Computed values

MnGe2 (P4/mmm), in the ferromagnetic phase / PBEsol+SOC / magnetization M: 0.22 μB per atom
Ti2Sn3S5Se5 (Cm), biaxially strained by +3% in the (001) plane / rev-vdW-DF2 (remark: doubtful: the gap is so narrow that the bands may be crossed or inverted) / calculated minimum direct band gap: 0.295 eV
FeInO4 (I41md), on the lattice of FeAlO4 / HSE12s / calculated minimum direct band gap: 1.747 eV / largest local spin magnetic moment μ_spin: 2.652 μB
CuF2 (Cmce) / r2SCAN+D3(BJ) (remark: not the ground state) / largest local spin magnetic moment μ_spin: 0.790 μB; vs experiment: CuF2 (P21/c): ordered moment 0.75 μB (for Cu, at 1.9 K, by neutron diffraction, on a powder)
Zr4Pt4SnGeSi2 (Pm), -1.2% axial strain in the [001] direction / r2SCAN meta-GGA (remark: doubtful) / electron effective mass m*: 1.09 mₑ
Hf2PdNi3Al2 (P3m1) / r2SCAN meta-GGA / electronic DOS in a window of about ±0.2 eV centered on the Fermi energy: 0.565 states/eV per atom
Rb2Li2ZrTe4 (C222) / r2SCAN meta-GGA / mean atomic volume: 36.5 Å³/atom
HAlS2 (Pmn21) / r2SCAN+rVV10 (remark: doubtful: it includes the strain energy of another functional's geometry) / E_form: -0.90 eV/atom
LaNiAl (P-62m) / PET-OMAD-S (machine-learned potential) / mean atomic volume: 19.2 Å³/atom
MgZn3STe3 (Amm2), +2% axial strain in the [100] direction / BLYP / calculated band gap E_g: 0.57 eV
V5Ru4Co (P4/mmm), (001) in-plane biaxial strain of -2.25%, no out-of-plane cell relaxation / r2SCAN meta-GGA / near-E_F spin polarization: 63.86 % / largest local spin magnetic moment μ_spin: 1.485 μB / energy relative to the unstrained structure: 24.98 meV atom⁻¹ / mean in-plane stress σ_∥ (positive = tensile): -13.41 GPa
Co3NiAl4 (Im-3m), constrained to the Co3PtAl4 lattice / PBEsol+DMFT / long-time d-shell moment in the paramagnet (maximum over sites): 0.287 μB / largest instantaneous d-shell magnetic moment: 1.356 μB / m*/m_band: 1.573
Ta2SiSeTe (P3m1) / OFR2 / calculated band gap E_g: 0.00 eV
TiRu6Si5 (Cmmm), ε = +1% along [010], all other strain components zero / DFT (PBEsol) / electronic DOS in a window of about ±0.4 eV centered on the Fermi energy: 0.205 states/eV per atom / energy relative to the unstrained structure: 1.653 meV atom⁻¹ / stress along the uniaxial loading direction (positive for tension): 4.144 GPa
Co2B (I4/mcm), in the ferromagnetic phase / AM05 / electronic DOS in a window of about ±0.4 eV centered on the Fermi energy: 1.049 states/eV per atom / near-E_F spin polarization: -51.07 % / largest local spin magnetic moment μ_spin: 1.027 μB; vs experiment: Co2B (I4/mcm): ordered moment 0.764 μB (for Co, saturation magnetization)
TmBi2O4Cl (P4/mmm) / DFT (PBEsol) / mean atomic volume: 16.2 Å³/atom; vs experiment: volume 16.29 Å³/atom (diffraction)
CsGeO6Cl (P312), +1.6% axial strain in the [11-20] direction / r2SCAN meta-GGA / mean atomic volume: 14.9 Å³/atom
U2PdC2 (I4/mmm) / DFT-LDA / softest optical mode frequency at q = 0 (negative if unstable): 91.67 cm^-1
Rb8SeSTe2 (P2/m) / DFT (PBEsol) / mean atomic volume: 44.8 Å³/atom
In2GaBNP3 (P1), (010) in-plane biaxial strain of +2%, no out-of-plane cell relaxation / GW (G0W0@r2SCAN) / calculated minimum direct band gap: 0.641 eV
CoWS2Se2 (P-3m1) / r2SCAN+rVV10 / ρ_calc: 7.339 g/cm3 / average nearest-neighbor distance: 2.392 Å / cell parameter a: 3.324 Å / cell length c: 10.99 Å / average of the 6 shortest interatomic distances from the Co site: 2.239 Å
SrCaNI (P-3m1), P3m1 ordered phase, 50% dissimilar pairs / PET-OMat-S (machine-learned potential) / total-energy difference E − E(ordered P63mc): 0.849 meV atom⁻¹
In4PAsSb2 (Pmm2) / DFT (PBEsol) / total-energy difference E − E(ordered P-4m2): -5.091 meV atom⁻¹
LaCaPS (R-3m) / DFT (PBEsol) / Θ_D (elastic): 241.8 K
Ti2CuAl2 (R3m) / EAM (force field) / mean atomic volume: 16.4 Å³/atom
Ba3Ga4Ge2 (C2/m), biaxially strained by -0.75% in the (001) plane / DFT (PBEsol) / mean atomic volume: 27.2 Å³/atom
RbTlAu2I4 (I222) / PET-OMAD-S (machine-learned potential) / softest optical mode frequency at q = 0 (negative if unstable): 19.04 cm^-1
cubic GeTe, P = 2 GPa / r2SCAN+rVV10 / Poisson's ratio (Voigt–Reuss–Hill average): 0.188; vs experiment: GeTe (R3m) at ambient pressure: Poisson's ratio 0.27 (resonant ultrasound spectroscopy at room temperature)
CoPt7 (Fm-3m), spins alternating (111) planes / r2SCAN meta-GGA (remark: doubtful) / magnetization M: 0.00 μB per atom
thiourea (CH4N2S) (Pnma), +2.4% uniaxial strain along [001] / r2SCAN+D3(BJ) / electron effective mass m*: 1.41 mₑ
RbAg2TlSe2 (P-3m1) / GAM / B_0: 23 GPa
Ta2W3Al2 (R-3m) / DFT (PBEsol) / B_0: 215 GPa